Simulation summary

When BiInTe (Pnma) is calculated with r²SCAN+rVV10, the ΔH_f is -0.30 eV per atom. We ran r2SCAN meta-GGA on LaNi5Ge2 (Immm) and found that its ΔH_f is -0.37 eV per atom. We ran r2SCAN meta-GGA on rhombohedral LaWN3 and found that its ΔH_f is -1.22 eV per atom. When brizziite (NaSbO3) is calculated with r²SCANh, the ΔH_f is -1.78 eV per atom. We ran r2SCAN meta-GGA on CaCuAs (Pnma) and found that its ΔH_f is -0.86 eV per atom. When Ho10In3Bi3 (P-62m) is calculated with r²SCAN+rVV10, the ΔH_f is -0.72 eV per atom. We ran r²SCAN+rVV10 on BaAg2SnS4 (I222) and found that its ΔH_f is -0.93 eV per atom. When Ba2BiScO6 (Fm-3m) is calculated with r²SCANh, the ΔH_f is -2.68 eV per atom. We ran r²SCAN+rVV10 on MgTa2S4 (P-3m1) and found that its ΔH_f is -1.26 eV per atom. When Nb5Se8 (C2/m) is calculated with DFT-LDA, the ΔH_f is -0.94 eV per atom. We ran r2SCAN meta-GGA on RbAu3Al4 (P4/mmm) and found that its ΔH_f is -0.35 eV per atom. We ran rev-vdW-DF2 on SrAg4Sb2 (R-3m) and found that its ΔH_f is -0.31 eV per atom. We ran r2SCAN meta-GGA on ternary skutterudite Rh2Ge3S3 (R-3) and found that its ΔH_f is -0.61 eV per atom. When monoclinic LuOF is calculated with r²SCAN+rVV10, the ΔH_f is -4.20 eV per atom. We ran DFT (PBEsol) on NdNiSiN (P4/nmm) and found that its ΔH_f is -1.15 eV per atom. We ran r2SCAN meta-GGA on Ca4Cd3Pb (I4/mmm) and found that its ΔH_f is -0.48 eV per atom. We ran r2SCAN meta-GGA on Pt2CuAl (P4/mmm) and found that its ΔH_f is -0.75 eV per atom. We ran r2SCAN meta-GGA on TaV2C (C2/m) and found that its ΔH_f is -0.34 eV per atom. When TlAsF6 (R-3) is calculated with r²SCAN+rVV10, the ΔH_f is -2.36 eV per atom. In experiments on As2Se3 (phase not stated), the formation enthalpy is -102.51 kJ/mol (single crystal, 298.15 K). When As2Se3 (C2/m) is calculated with r²SCAN+rVV10, the ΔH_f is -0.12 eV per atom. When La2SnO (P4/nmm) is calculated with HSE06 hybrid DFT, the ΔH_f is -2.00 eV per atom. When LiSc4Al3 (Im-3m) is calculated with r2SCAN meta-GGA, the ΔH_f is -0.38 eV per atom. When CuSn2Sb3 (R3m) is calculated with r²SCAN+rVV10, the ΔH_f is 0.09 eV per atom. Measurements on TiAl (P4/mmm) find a formation enthalpy of -72.7 kJ/mol. When gamma-TiAl is calculated with r2SCAN meta-GGA, the ΔH_f is -0.45 eV per atom. We ran r²SCAN+rVV10 on MgAl2S4 (R-3m) and found that its ΔH_f is -1.38 eV per atom. When PbSnTe2 (R-3m) is calculated with r²SCAN+rVV10, the ΔH_f is -0.38 eV per atom. We ran r2SCAN meta-GGA on zinc blende GeSi (F-43m) and found that its ΔH_f is 0.01 eV per atom. Experimentally, ScPt (Pm-3m) has a formation enthalpy of -209.6 kJ/mol, or -1.086 eV/atom. We ran DFT (PBEsol) on CsCl-type ScPt and found that its ΔH_f is -1.21 eV per atom. When Y2Zr2N3 (R-3m) is calculated with DFT (PBEsol), the ΔH_f is -1.61 eV per atom. We ran r²SCAN+rVV10 on MgV2O5 (Cmcm) and found that its ΔH_f is -2.75 eV per atom. Experimentally, CdSeO4 (phase not stated) has a formation enthalpy of -633 kJ/mol (single crystal, 298 K). When CdSeO4 (Pmn21) is calculated with r²SCAN+rVV10, the ΔH_f is -1.03 eV per atom. When YTi2N3 (P-3m1) is calculated with r2SCAN meta-GGA, the ΔH_f is -1.82 eV per atom.